crystal	space group	case	theory	remark	result	experimental value
tetragonal NiTaGe2	I4/mmm	-	PBE	-	electronic DOS in a window of about ±0.2 eV centered on the Fermi energy 0.844 states/eV per atom; mean Fermi velocity ⟨vF⟩ 2.711 10⁵ m/s	-
rhombohedral In2Ni3S2	R-3m	-	PBE	-	electronic DOS in a window of about ±0.2 eV centered on the Fermi energy 0.504 states/eV per atom	-
hexagonal Fe4MnNb	P-6m2	-	SevenNet-l3i5 (machine-learned potential)	-	atomic volume 13 Å^3/atom	-
ideal β-cristobalite GeO2	Fd-3m	using the TiO2 cell parameters	LDA	without LO-TO splitting	maximum zone-center phonon frequency (no LO-TO splitting) 854 cm⁻¹	unstrained GeO2 (rutile-type, P42/mnm): highest zone-centre phonon = 873 cm⁻¹ (300 K, micro-Raman spectroscopy)
monoclinic VTi2HfO8	Pm	-	r2SCAN	doubtful	CBM effective mass 3.09 m₀	-
ordered MnSe0.5Te0.5	-	ultrathin sheet	PBEsol	-	lattice parameter a 3.593 Å; mean nearest-neighbour (NN) spacing 2.399 Å; z_max − z_min of the atomic positions 3.300 Å	-
trigonal Zn5CuO6	P3m1	-	SevenNet-0 (machine-learned potential)	-	modulus of rigidity (Hill average) 33.00 GPa; Hill-averaged Young's modulus 91.32 GPa; elastic constant C11 179.2 GPa; elastic constant C12 118.8 GPa; elastic constant C13 97.34 GPa; elastic constant C33 191.0 GPa	-
cubic In3BP4	P-43m	-	PBE	-	atomic volume 22 Å^3/atom	-
MoS2	-	ultrathin sheet	REBO (force field)	without LO-TO splitting	maximum zone-center phonon frequency (no LO-TO splitting) 503 cm⁻¹	-
monoclinic Ga5SbP4As2	Cm	-	GFN1-xTB (tight binding)	-	lowest zone-centre optic mode frequency (negative when imaginary) 39.87 cm⁻¹	-
orthorhombic ordered Ge0.75Si0.25O2	Cmmm	+0.5% biaxial strain parallel to (100)	PET-OMat-S (machine-learned potential)	-	atomic volume 9 Å^3/atom	-
rhombohedral ordered Hg0.5Zn0.5Se0.5Te0.5	R3m	-1% uniaxial deformation along [0001]	MACE-MPA-0 (machine-learned potential)	-	atomic volume 30 Å^3/atom	-
orthorhombic Ru6MoCr	Pmm2	-	PET-OMat-S (machine-learned potential)	-	bulk modulus K 273 GPa	-
orthorhombic BiCuF4	Cmmm	-	PBEsol	-	total magnetic moment per atom 0.0 Bohr magnetons per atom	-
tetragonal SnHfSr2O6	P4/m	using the Sr2HfPbO6 cell parameters	PBE	-	mean nearest-neighbour (NN) spacing 2.230 Å; mean bond length between the Sn site and its 6 nearest neighbours 2.114 Å	-
hexagonal Ce2BeAs2Te	P-6m2	under an applied pressure of 3 GPa	PBEsol	-	atomic volume 29 Å^3/atom	-
α-Ga2O3	R-3c	+1.2% biaxial strain in the (0001) plane	PET-OMat-S (machine-learned potential)	-	ΔE vs. the undeformed cell 3.716 meV per atom; average in-plane normal stress (+ tensile, − compressive) 4.835 GPa	-
ordered Ta0.5Nb0.5SeSI2	-	ultrathin sheet, uniaxial strain εyy = +1.5%, y in-plane and ⊥ shortest lattice vector	PBE	-	electron affinity 3.6 eV	-
hexagonal NbBiTe4	P-6m2	-	LDA	doubtful: it includes the strain energy of another functional's geometry	formation energy from the elements -0.1 eV atom⁻¹	-
tetragonal Al2BiLaO6	P4/mmm	using the LaYAl2O6 cell parameters	LAK	-	calculated energy gap 3.7 eV	-
GeSi3O8	Immm	-	LDA	-	hole conductivity effective mass (directional harmonic mean) 1.232 m₀	-
orthorhombic In3P2As	Imm2	-	PBE	-	atomic volume 27 Å^3/atom	-
tetragonal TiHfPbSrO6	I-4	-	LDA	-	lattice parameter a 5.568 Å; cell length c 8.008 Å; mass per unit volume 8.256 g cm⁻³; mean nearest-neighbour (NN) spacing 2.085 Å	-
monoclinic ordered Sn1.5Ge0.5SiN4	Pm	+2% biaxial strain parallel to (001)	PET-MAD-S 1.6 (machine-learned potential)	-	ΔE vs. the undeformed cell 8.340 meV per atom; average in-plane normal stress (+ tensile, − compressive) 4.843 GPa	-
orthorhombic Co3Ir2	Immm	-	PBE	-	electronic DOS in a window of about ±0.2 eV centered on the Fermi energy 1.299 states/eV per atom; spin polarization near the Fermi level -28.33 %; maximum local spin moment 1.657 μ_B	-
L12 Ga3Sc	Pm-3m	using the ScAl3 cell parameters	PBE	without LO-TO splitting	maximum zone-center phonon frequency (no LO-TO splitting) 244 cm⁻¹	-
rhombohedral TiSiC2	R3m	-	PBE	-	atomic volume 13 Å^3/atom	-
orthorhombic NbTiSi4	F222	-0.75% uniaxial deformation along [001]	PBEsol	-	lattice parameter a 4.791 Å; lattice constant b 8.263 Å; cell length c 8.503 Å; mass per unit volume 4.994 g cm⁻³; mean nearest-neighbour (NN) spacing 2.521 Å; shortest Nb–neighbor distance in the first coordination shell 2.560 Å	-
tetragonal NiFe2NO	I4mm	-2.4% biaxial strain parallel to (100)	PBE	-	atomic volume 10 Å^3/atom	-
tetragonal Zr2Ag	I4/mmm	using the CuZr2 cell parameters	LDA	-	electronic DOS in a window of about ±0.2 eV centered on the Fermi energy 0.557 states/eV per atom	-
trigonal CSi3	P3m1	(0001)-plane biaxial strain: +1%, cell clamped out of plane	r2SCAN	-	electronic DOS in a window of about ±0.2 eV centered on the Fermi energy 0.138 states/eV per atom; ΔE vs. the undeformed cell 2.162 meV per atom; average in-plane normal stress (+ tensile, − compressive) 2.430 GPa	-
hexagonal YP2	P6/mmm	-	LAK	doubtful: it includes the strain energy of another functional's geometry	formation energy from the elements -0.6 eV atom⁻¹	-